Calculated properties

At the DFT (r2SCAN) level, the (21-30) surface of Ga9Cu2Ir4 (#157) shows a surface energy of 1.3 J/m².
According to DFT (r2SCAN), the (110) surface of BeSiN2 (beryllium silicon nitride) (#29) has an ionization energy of 5.9 eV.
At the DFT (r2SCAN) level, MoTa2C3 (#139) shows a bulk modulus of 336 GPa.
According to DFT-PBEsol, In2HgGeP4 (#111) has a shear modulus of 33 GPa and a Young's modulus of 85 GPa.
According to DFT (r2SCAN), Ag10AuTcP4O16 (#82) (remark: the magnetic order is undecided) has a largest atomic moment of 2.17 μB, a magnetisation of 0.10 T and a lead of parallel spins over the best other order of -1 meV per magnetic atom.
According to DFT (r2SCAN), ScInAl2O6 (Pmc21) has an electronic permittivity by r2SCAN of 4.03.
According to HSE06+D3, RuPtP8F24 (#160) has a magnetic moment of 0.0 μB per atom.
According to hybrid DFT (HSE06), CH3NH3TlGe2Cl6 (#1) has a calculated band gap of 3.4 eV.
According to DD-r2SCANH with spin-orbit coupling, cubic strontium germanate has a calculated band gap of 3.0 eV. In experiments on SrGeO3 (Pm-3m), the band gap is 2.7 eV (cubic perovskite).
According to hybrid DFT (HSE06), TiVO4 (C2221) has a magnetic moment of 0.2 μB per atom.
According to DFT (r2SCAN), NiMn (#141) has a root-mean-square Fermi velocity of 3.44 10⁵ m/s, a plasma frequency along a of 2.85 eV, a plasma frequency along b of 2.85 eV and a plasma frequency along c of 4.36 eV.
At the DFT (r2SCAN) level, V3LaO9 (#176) shows a mean surface energy of the equilibrium shape of 0.40 J/m², a flatness of the equilibrium shape of 1, an elongation of the equilibrium shape of 1.26 and a formation energy of a 5 nm particle of -2.698 eV per atom.